How well do first-principles methods describe C4H12N4O6 (C2/c)?

Volume. Calculations give 8.28 Å³/atom with r²SCAN+rVV10. Measurements give 8.91 Å³/atom (273 K, diffraction).